Calculated properties

Formula	Space group	Case	lab value	Method	Remark	Result
B8N7P	Fmm2	-	-	rev-vdW-DF2	-	a-axis length 5.216 Å; lattice constant b 13.25 Å; cell parameter along the c axis 9.035 Å; ρ 2.293 g/cc; mean nearest-neighbor separation 1.487 Å
β-quartz beryllium fluoride	-	-	volume = 12.43 Å³/atom (diffraction)	PET-OMat-S (machine-learned potential)	-	V/N 12.6 Å3/atom
Ba2ZrRuO6	Fm-3m	at 1.5 GPa	-	LAK	-	net magnetization 0.20 μB/atom
TiHfCaBaO6	I-4	-	-	DFT-LDA	-	a-axis length 5.553 Å; cell parameter along the c axis 8.036 Å; ρ 6.699 g/cc; mean nearest-neighbor separation 2.088 Å; shortest center-to-vertex distance in the Ti coordination polyhedron 1.954 Å; longest Ti–X distance (X = first-shell neighbor) 1.963 Å
zircon gadolinium vanadate	-	+2% (110) biaxial strain	-	HSE06 hybrid DFT	-	largest single-site spin moment (m_max) 6.847 μ_B
Al2CuNi	P2/m	-1% (001) biaxial strain	-	r2SCAN meta-GGA	-	computed energy gap 0.00 eV
Hf5P5O2	C2/m	-	-	SevenNet-0 (machine-learned potential)	doubtful: it relaxed to a cell whose proportions differ from the given one's by over 8%	V/N 16.0 Å3/atom
CdSn3Zn2O6	P4mm	-	-	HSE06 hybrid DFT	-	computed energy gap 0.90 eV
SnGeSi12	R3m	+1.5% biaxial strain in the (0001) plane	-	GFN1-xTB (tight binding)	-	energy relative to the unstrained structure 4.909 meV per atom; average in-plane normal stress (+ tensile, − compressive) 2.287 GPa
Sb2SeTe2	-	2D sheet	-	HSE06@PBE	doubtful	electron affinity χ 4.36 eV
Heusler SnFe2Ti	Fm-3m	-	-	PET-OMAD-S (machine-learned potential)	-	lowest Γ-point phonon frequency excluding acoustic modes (imaginary reported as negative) 231.4 1/cm
Ge2CO6	C2	-	-	MACE-MPA-0 (machine-learned potential)	without LO-TO splitting	maximum zone-center phonon frequency (no LO-TO splitting) 954 1/cm